Simulation summary

When half-Heusler hafnium nickel stannide in No. 216 (-4.5% [111] uniaxial strain) is calculated with LDA, the volume per atom is 17.6 A^3/atom. As measured, unstrained HfNiSn (F-43m) has a volume of 18.77 Å³/atom (diffraction). We ran PET-OMat-S (machine-learned potential) on PdNi2 in Immm and found that its lowest ω_opt(Γ) (< 0 if imaginary) is 145.2 cm-1. When Pd20Eu3Si6 in No. 225 is calculated with PBE+U, the lattice constant a is 12.43 angstrom. When rock-salt columbium carbide (ε_biax = -4.5% in the (111) plane) is calculated with PBEsol (remark: without LO-TO splitting), the highest phonon wavenumber at q = 0 (without LO–TO splitting) is 600 cm-1. Experiment gives unstrained NbC (Fm-3m) a zone-centre TO phonon of 17 THz (zone-centre optical mode, TO and LO not distinguished). We ran PBE on Ti2MoWCN in Imm2 (+1% biaxial strain in the (001) plane) and found that its lattice constant a is 4.238 angstrom, its unit cell dimension b is 4.320 angstrom, its cell length c is 8.386 angstrom, its volumetric mass density is 8.687 g/cc, its mean nearest-neighbour distance is 2.036 angstrom and its d_min(C–first shell) is 2.053 angstrom. When Sr2AsH in No. 123 (ε_biax = -3% in the (001) plane) is calculated with PBE, the volume per atom is 25.3 A^3/atom. When ordered MgSe0.75Te0.25 in No. 156 is calculated with SevenNet-0+D3(BJ) (machine-learned potential), the bulk modulus B0 is 48 GPa. We ran WC on Co6TaTi in No. 123 (ε_biax = +1.5% in the (100) plane) and found that its magnetic moment per atom is 0.53 Bohr magnetons per atom. We ran HSE06@PBE on beta-Y2Si2O7 in C2/m (+3% uniaxial strain along [001], other dimensions held) and found that its calculated lowest direct bandgap is 6.620 eV. We ran PET-OMat-S (machine-learned potential) on WTi in No. 65 and found that its heat of formation is -0.01 eV per atom. When spinel Ni3O4 (+3% (001) biaxial strain, out-of-plane dimension fixed) is calculated with PBEsol, the lowest ω_opt(Γ) (< 0 if imaginary) is 157.8 cm-1. When MoNb in No. 166 is calculated with PBE, the heat of formation is 0.26 eV per atom.